crystal, symmetry, functional, result, experiment
CuNi2Pt2Ru3, I4mm, r2SCAN, enthalpy of formation 0.13 eV per atom, -
PdTe4V, Cm, r²SCAN+D3(BJ), volume 25.4 Å³/atom, -
MgS2C2O6F6, R-3, HSE06+D3, cell parameter a 5.019 Å; c-axis length 30.70 Å; density 2.397 g/cm³; mean distance to the closest neighbouring atom 1.423 Å; mean interlayer d-spacing 10.23 Å, "a = 5.049, c = 31.033 Å (synchrotron X-ray powder diffraction)"
Br3Tc, Pmmn, rVV10, N(E) within ~0.4 eV of EF 0.960 states/eV per atom, -